DFT-r2SCAN predicts that GaSn2TaO8 [P2] has an average electron effective mass of 0.35 m₀. r2SCAN+rVV10 predicts that ZnBaCl4 [Pnna, No. 52] has a frequency of the highest optical mode at q = 0 neglecting LO–TO splitting of 307 cm-1, a phonon frequency ω of the strongest Raman-active mode with 120 < ω < 400 cm⁻¹ of 292 cm-1, a dS/dΩ of the strongest Raman line within 120–400 cm⁻¹ of 53.2 10⁻⁹ per cm and steradian, a total Raman efficiency S_tot in the 120–400 cm⁻¹ window without LO lines of 178.9 10⁻⁹ per cm and steradian and a fraction of the full spectrum's integrated Raman intensity due to the strongest line from 120 to 400 cm⁻¹ of 24 %. Boltzmann equation in PET-MAD, on a structure that the potential relaxed and DFT didn't gives TiGa2ZnN4 [I-4, No. 82] (temperature: 300) a Tr(κ_L)/3 at 300 K (BTE, ML interatomic potential) of 61.40 W m⁻¹ K⁻¹, a largest principal value of the lattice thermal conductivity tensor at 300 K (machine learning interatomic potential, phonon BTE) of 62.30 W m⁻¹ K⁻¹, a κ_L along the lowest-κ direction at 300 K (MLIP, BTE) of 59.61 W m⁻¹ K⁻¹, an anisotropy factor κ_lat(max)/κ_lat(min) at T = 300 K from the BTE with MLIP force constants of 1.05, an average isotopically pure lattice thermal conductivity at 300 K (BTE, machine-learning potential) of 65.52 W m⁻¹ K⁻¹ and a mean ratio of phonon linewidth to phonon frequency at 300 K from the Boltzmann equation with MLIP force constants of 0.6 %. DD-r2SCANH with spin-orbit coupling predicts that CuGaBr4 [P-42c] has a calculated electronic band gap of 4.31 eV. r2SCAN+rVV10 gives Mg2LiNaAs2 [P63mc, No. 186] a formation energy from the elements of -0.78 eV/atom. r2SCAN+rVV10 gives BiKS2 [P21/c, No. 14] a formation energy ΔE_cp relative to the most competing phases of 38 meV per atom. DFT-r2SCAN gives Cu2ZnSbSe4 [I-42m] a formation energy from the elements of -0.32 eV/atom. r2SCAN+rVV10 gives BeCs4Sb2 [R-3m, No. 166] a magnetic moment per atom of 0.00 μB per atom. DFT-HSE06 gives CaH2 [Fm-3m, No. 225] a calculated minimum direct band gap of 4.16 eV. DFT-r2SCAN predicts that YNb3S6 [R32] has a magnetic moment per atom of 0.00 μB per atom. DFT-r2SCAN predicts that Pd3Ag5Cd8 [Pmm2] has a magnetic moment per atom of 0.00 μB per atom. GW (G0W0@r2SCAN) predicts that GeSe [Cmc21, No. 36] (start: r²SCAN) has a calculated electronic band gap of 1.00 eV. Experiment gives GeSe (Pnma) a band gap of 1.13 eV (single crystal, room-temperature absorption). isotropic Eliashberg theory in PBEsol predicts that TiTc3 [P4/mmm] has an isotropic Eliashberg T_c of 7.7 K. In experiments on Ti0.25Tc0.75 (alloy, bcc, Im-3m), the superconducting temperature is 5.1 K (polycrystal, as-cast, inductive). DFT-r2SCAN gives TiPbGeO5 [P1, No. 1] a theoretical density of 6.61 g/cm3, a formation energy ΔE_cp relative to the most competing phases of 2 meV per atom and an E_coh per atom of 5.48 eV/atom. r2SCAN+rVV10 gives AgLuSe2 [I41md, No. 109] a magnetic moment per atom of 0.00 μB per atom. a calculation of effective masses (r2SCAN on HSE06's structure, without spin-orbit coupling) predicts that In2BeO4 [I4/mmm, No. 139] has a lowest hole effective mass in any crystal direction of 0.90 m₀, an energy separation to the next band at the valence band maximum of 0.75 eV, a r2SCAN minimum direct CB1–CB2 splitting near the CBM of 3.76 eV and a smallest separation ΔE_min to the next band for near-edge hole states of 0.75 eV.